Task: estimate the DFT-PBEsol result for BaCu2GeS3Se (space group P1).
Answer: bulk modulus 47 GPa

Task: estimate the HISS+SOC result for Ca$_{6}$ZrSe$_{2}$S$_{6}$ (space group No. 225).
Answer: average electron effective mass 0.60 m₀

Task: estimate the PET-OMat-S (machine-learned potential) result for K2ThGeSeS3 (space group Pm).
Answer: V/N 28.0 A^3/atom

Q: What does r2SCAN+rVV10 give for 2H-molybdenum ditelluride (uniaxial strain ε = -1% along [0001])?
A: The mean lateral strain ε$_{lat}$ is 0.081 %.

Task: estimate the PET-MAD-S 1.6+D3(BJ) (machine-learned potential) result for In$_{3}$Al$_{2}$AsSb$_{4}$ (space group No. 160).
Answer: V/N 30.8 A^3/atom

Task: estimate the DFT-HSE06 result for D022 VPt$_{3}$.
Answer: magnetic moment 0.30 μB/atom
When it is measured, the saturation moment per atom is 0.025 μB (4.2 K, high-field magnetization to 150 kOe).

Q: What does PET-OMat-S (machine-learned potential) give for RhAu (space group No. 141)?
A: The V/N is 16.0 A^3/atom.

Task: estimate the optB86b-vdW result for Be$_{2}$SnSiP$_{4}$ (space group No. 82).
Answer: formation energy -0.32 eV per atom

Task: estimate the PET-MAD-S 1.6 (machine-learned potential) result for ZrPdGeSi (space group No. 31) (remark: without LO-TO splitting).
Answer: highest Γ-point phonon frequency 322 cm^-1

Q: What does DD-r2SCANH give for Bi$_{2}$Se$_{2}$IBr (space group No. 6) (uniaxial strain ε = +2.4% along [001])?
A: The calculated energy band gap is 2.13 eV.

Task: estimate the MACE-MPA-0 (machine-learned potential) result for fluorite-type nickel disilicide ((111)-plane biaxial strain: +1.2%).
Answer: V/N 13.6 A^3/atom
When unstrained NiSi2 (Fm-3m) is measured, the volume is 13.17 Å³/atom (diffraction).

Q: What does DFT-PBEsol give for In$_{4}$GaSb$_{3}$As$_{2}$ (space group No. 160)?
A: The minimum optical phonon frequency ω$_{min}$ at the Γ point (imaginary modes negative) is 25.98 cm^-1.

Q: What does DFT-PBEsol give for ordered Cs$_{0.75}$Rb$_{1.25}$Se (space group No. 6) (remark: without LO-TO splitting)?
A: The highest Γ-point phonon frequency is 117 cm^-1.

Task: estimate the SOGGA result for LaCu$_{2}$Zn$_{3}$ (space group No. 191).
Answer: formation energy -0.28 eV per atom

Q: What does MACE-MPA-0+D3(BJ) (machine-learned potential) give for ScZn2SbSO5 (space group P1)?
A: The formation energy is -1.90 eV per atom.

Q: What does DFT-HSE06 give for Cs$_{2}$PbBr$_{2}$At$_{2}$ (space group No. 139) (under 1.5 GPa)?
A: The V/N is 45.7 A^3/atom.